First-principles data

Sn2HgMgP4 (space group I-4, #82), As substituting for P, site fraction 1/16 by HSE06 => calculated width of the largest electronic gap close to EF 1.260 eV, calculated energy gap between occupied and unoccupied states 1.260 eV
TiSi3O8 (space group P2/m, #10), N substituting for O (site 4 of 4), 6.25% N-doped by r2SCAN => cell spin magnetic moment 0.999 μB, maximum atom-resolved spin moment 0.599 μB
MgGe2O5 (space group C2/c, #15), Sb substituting for Ge (4-fold site), site fraction 1/8 by BEEF-vdW => calculated width of the largest electronic gap close to EF 1.058 eV, calculated energy gap between occupied and unoccupied states 0.000 eV
Sr2O5I(100) slab (space group C2, #5), 4.5 Å thick layer by PBEsol => surface energy 1.04 J m⁻²
SrBa5S4O2 (space group C2/m, #12) by SevenNet-0 (machine-learned potential) => bulk modulus 49 GPa
ZnTe (space group F-43m), (110) surface, 17.1 Å film by LDA => E_vac − E_VBM 5.19 eV [observed: ionisation energy 5.75 eV ((110) face)]
Sc2K2As2O (space group I4/mmm, #139), neutral native As interstitial, 35-atom host supercell, chemical potentials taken from the elemental phases by N12 (remark: doubtful: it includes the strain energy of another functional's geometry) => energy of formation 1.71 eV
Sn4Ni2Pd(110) slab (space group C2/m, #12), 3.9 Å thick layer by r2SCAN (remark: doubtful) => DOS within ~0.2 eV of EF 0.602 states/eV per atom